Au3VSe4 (P-43m) by HSE06 → volume 28 Å³/atom
SrCuP (P63/mmc) by PBEsol (remark: without LO-TO splitting) → highest zone-center phonon 276 cm-1
GaTeH (P-1) by rVV10 → lattice constant a 4.177 Å, lattice constant b 4.178 Å, lattice constant c 10.10 Å, density 4.314 g/cm³, mean distance to the nearest neighbour 1.979 Å
CaPbSeO6 (P312) by LDA (remark: doubtful: it includes the strain energy of another functional's geometry) → formation energy -1.6 eV/atom
AgCuGa2Se2Te2 (C2) by BEEF-vdW → formation energy -0.4 eV/atom
Pd5AgTe (P4/mmm) by r2SCAN (remark: doubtful: two programs disagree under PBEsol) → density 10.61 g/cm³, mean distance to the nearest neighbour 2.699 Å, lattice constant c 7.386 Å, mean distance from the Te site to its 8 nearest neighbours 2.650 Å
BaSrC2O6 (Pm) by HSE06 → calculated band gap 6.4 eV
WMoSe4 (R3m) by PBEsol+DMFT → calculated band gap 0.9 eV [expt.: Mo0.5W0.5Se2 (monolayer, P63/mmc): optical gap 1.57 eV (monolayer, 300 K, photoluminescence)]
Na2GeCl4 (Cmmm) by HSE06 → formation energy -1.4 eV/atom
NbAuPd (Cmme) by r2SCAN+SOC (remark: doubtful: it includes the strain energy of another functional's geometry) → formation energy -0.2 eV/atom
Be2Mg2Se3Te (R3m) by PET-MAD-S 1.6 (machine-learned potential) → volume 23 Å³/atom
W4SeTe7 (Cm), ε_[001] = +1.6%, uniaxial by AK13 → calculated smallest direct gap 0.859 eV
In3Ga2AlP6 (P-4m2) by GFN1-xTB (tight binding) → volume 24 Å³/atom
Cs3KAu2As2 (Pm) by PBEsol → calculated band gap 0.8 eV
Be4SO3 (Cm) by HSE06 → calculated band gap 3.9 eV
Sn5SiC2 (R3m) by PBEsol → lowest optical phonon at the zone centre (negative if imaginary) 17.17 cm⁻¹
rhombohedral Bi2Se3 (R-3m), ε_[0001] = -1.5%, uniaxial by rVV10 → energy relative to the unstrained cell 0.734 meV/atom, uniaxial stress, positive in tension -0.526 GPa
Ga4PAs2Bi (Amm2) by PBEsol → lowest optical phonon at the zone centre (negative if imaginary) 27.64 cm⁻¹, mean lattice thermal conductivity at 300 K 9.096 W/(m K), mean lattice thermal conductivity at 300 K with a single isotope of each element 9.198 W/(m K)
BeScAlSe4 (I-4) by BEEF-vdW → elastic constant C13 32.82 GPa, elastic constant C33 48.54 GPa, elastic constant C44 24.09 GPa, Poisson's ratio (Hill average) 0.315, longitudinal speed of sound in a polycrystal 4.035 km/s, transverse speed of sound in a polycrystal 2.099 km/s
Mn2CoIn (P4mm) by PBEsol (remark: doubtful) → density of states within about 0.2 eV of the Fermi level 0.475 states/eV per atom, mean Fermi velocity 1.962 10⁵ m/s, spin polarisation near the Fermi level 12.95 %, shear modulus (Hill average) 72.03 GPa, Young's modulus (Hill average) 183.9 GPa, elastic constant C11 196.5 GPa
KLaSn2O6 (Imm2) by evGW0@r2SCAN → calculated band gap 3.9 eV
HfNb2Mo3N6 (P312) by LDA → density of states within about 0.4 eV of the Fermi level 0.364 states/eV per atom
FeAl (Cmcm) by RPA@PBEsol (remark: doubtful: it includes the strain energy of another functional's geometry) → formation energy -0.1 eV/atom [expt.: FeAl (Pm-3m): formation enthalpy -50 kJ/mol (thermochemical measurement)]
LiTaRuGe (F-43m) by r2SCAN → hole mass (harmonic mean over directions) 0.580 m_e
GaInF4 (C2/c) by PBEsol → lowest optical phonon at the zone centre (negative if imaginary) 26.27 cm⁻¹, mean electronic relative permittivity 3.626, long-wavelength refractive index (mean over directions) 1.904
CdMg3O4 (R3m) by PET-OMat-S (machine-learned potential) → volume 13 Å³/atom
ZrPt2Zn (P4/mmm) by HSE12s (remark: without LO-TO splitting) → highest zone-center phonon 216 cm-1
YAu2Sn (I4/mmm) by r2SCAN-L → calculated band gap 0.0 eV
CaHgO2 (P63/mmc) by PBEsol → bulk modulus 75 GPa
CaScCu2Al2 (P-3m1) by HSE12 → volume 20 Å³/atom
SrZn2P (I-4m2), using the SrAu2P cell parameters by optB88-vdW → density of states within about 0.2 eV of the Fermi level 0.391 states/eV per atom, mean Fermi velocity 5.378 10⁵ m/s
CaCd4Zn2 (I4/mmm) by PBEsol → formation energy -0.1 eV/atom